DFT (PBE) run on Al12CuRu [Amm2] finished: electronic density of states near the Fermi level (within about 0.4 eV) = 0.421 states/eV per atom
SevenNet-l3i5+D3(BJ) (machine-learned potential) run on Ba3HfTi2O9 [Amm2] finished: isotropic shear modulus μ (Hill approximation) = 81.78 GPa, polycrystalline Young's modulus (Hill) = 202.3 GPa, Voigt-Reuss-Hill Poisson ratio ν_VRH = 0.237, isotropic aggregate VP = 5.956 km/s, aggregate shear-wave velocity VS = 3.498 km/s, θD from the mean sound velocity = 481.9 K
DFT (PBEsol) run on Hg3Cd3Se2Te4 [P3m1] (remark: doubtful) finished: isotropic shear modulus μ (Hill approximation) = 12.05 GPa, polycrystalline Young's modulus (Hill) = 33.13 GPa, C11 = 62.85 GPa, C12 = 39.75 GPa, C13 = 30.38 GPa, C33 = 71.38 GPa
PET-OMat-S (machine-learned potential) run on InScYN3 [P3m1] finished: atomic volume = 13.1 Å3/atom
PBE+U run on Ta2VO6 [P42/mnm] finished: magnetization M = 0.00 Bohr magnetons per atom
DFT (PBE) run on In4AuPt [R-3m], +1.5% biaxial strain in the (0001) plane finished: atomic volume = 24.1 Å3/atom
DFT (PBEsol) run on In2Sc5N7 [Immm], -1.6% uniaxial strain along [100] finished: maximum first-shell bond length around scandium = 2.278 Å, avg. transverse strain εT = 0.345 %
PW91+U run on ScLaO3 [P3m1] finished: hole eff. mass (directional harmonic avg.) = 2.056 m_0
DFT (PBE) run on PbMgO2, sheet finished: ionization potential (IP) = 4.41 eV
WC run on NbN [P6_3mc] (remark: doubtful: it includes the strain energy of another functional's geometry) finished: E_f = -1.10 eV per atom [experimental value: NbN (phase not stated): formation enthalpy -56.2 kcal/mol (298 K)]
PBE+U run on Ni5Sn2Li5O12 [C2] finished: atomic volume = 9.6 Å3/atom
HSE06 hybrid DFT run on Mn2SeTe, sheet (remark: doubtful: this k-mesh is coarse for a metal) finished: vacuum work function = 4.73 eV
r²SCAN+rVV10 run on Co2IrTa [P4/mmm] finished: E_f = -0.31 eV per atom
HSE06@PBE run on MoWS3Se [P3m1], -3% biaxial strain in the (0001) plane finished: calculated smallest direct gap = 2.284 eV
DFT (PBE) run on HfN [P6_3/mmc], -1.6% uniaxial strain along [0001] finished: lowest zone-center optical phonon frequency (negative if imaginary) = 139.0 cm^-1
DFT (PBE) run on cubic GeS [Fm-3m] finished: atomic volume = 20.0 Å3/atom [experimental value: GeS (Pnma): volume 20.48 Å³/atom (diffraction)]
DFT (PBEsol) run on CdSnO2, sheet finished: electron affinity = 3.13 eV
DFT (PBEsol) run on AlSc3N4 [R-3m], -0.75% biaxial strain in the (10-10) plane finished: c lattice constant = 29.93 Å, crystal density = 4.383 g/cm³, average nearest-neighbor distance ⟨dNN⟩ = 2.159 Å, minimum first-shell coordination distance d_min of Al = 2.095 Å, maximum first-shell bond length around aluminum = 2.125 Å, strain perpendicular to the (10-10) plane = 0.388 %
DFT-LDA run on As4Ga3AlN8 [P3m1], on the lattice of In4Ga3AlN8 finished: electronic density of states near the Fermi level (within about 0.4 eV) = 0.195 states/eV per atom
PET-OMat-S (machine-learned potential) run on NbHf6C4N3 [R3m] finished: atomic volume = 12.1 Å3/atom
r2SCAN meta-GGA run on W2SeTe3, sheet, +3% uniaxial strain in its plane, at right angles to a shortest lattice vector finished: E(ε) − E(0) = 8.990 meV atom⁻¹, uniaxial stress (tension positive) = 2.684 N/m
WC run on Al3PAs2 [P3m1], +0.5% biaxial strain in the (0001) plane finished: E(ε) − E(0) = 0.567 meV atom⁻¹, average of the two in-plane principal stresses (tension taken as positive) = 0.826 GPa
DFT-LDA run on NiPdGe2 [Pmn2_1] finished: atomic volume = 14.2 Å3/atom
DFT (PBEsol) run on MoW3Si8 [C2/m], -2.25% uniaxial strain along [100] finished: electronic density of states near the Fermi level (within about 0.4 eV) = 0.124 states/eV per atom, E(ε) − E(0) = 9.874 meV atom⁻¹, tension-positive uniaxial stress = -10.57 GPa